Q: What does DFT (PBEsol) give for 6H-SiC (P63mc) (+1% biaxial strain in the (10-10) plane)?
A: The atomic volume is 10.5 Å3/atom.
When unstrained SiC (6-layer polytype, P63mc) is measured, the volume is 10.36 Å³/atom (diffraction).

Q: What does BEEF-vdW give for YRu2P2 (I4/mmm)?
A: The atomic volume is 15.7 Å3/atom.

Task: estimate the HISS result for tetragonal AuCuGa2Se4 (I-42m, #121).
Answer: atomic volume 22.9 Å3/atom

Task: estimate the DFT-LDA result for hexagonal Y3RhIn2Al3 (P-62m, #189).
Answer: atomic volume 20.6 Å3/atom

Task: estimate the DFT (PBEsol) result for triclinic Cu2InAlOSe3 (P1, #1).
Answer: atomic volume 19.4 Å3/atom

Q: What does PET-OMat-S (machine-learned potential) give for KZnAs (P63/mmc)?
A: The atomic volume is 27.4 Å3/atom.
In the lab, KZnAs (P63/mmc) shows a volume of 26.43 Å³/atom (diffraction).

Q: What does r2SCAN+rVV10 give for tetragonal TiRh2In (P4/mmm, #123)?
A: The atomic volume is 15.6 Å3/atom.

Q: What does HSE06 hybrid DFT give for triclinic ordered Si0.625Ge0.375 (P1, #1)?
A: The atomic volume is 19.1 Å3/atom.

Q: What does OFR2 give for MgZnAg2 (Fm-3m)?
A: The atomic volume is 16.2 Å3/atom.
When it is measured, the volume is 16.78 Å³/atom (diffraction).

Task: estimate the r2SCAN+SOC result for BeCdGe2Sb4 (I-4).
Answer: atomic volume 28.4 Å3/atom

Q: What does DFT (PBEsol) give for trigonal Hg6SSe4Te (P3m1, #156)?
A: The atomic volume is 29.2 Å3/atom.

Q: What does TM give for In2AlP2As (P3m1)?
A: The atomic volume is 24.4 Å3/atom.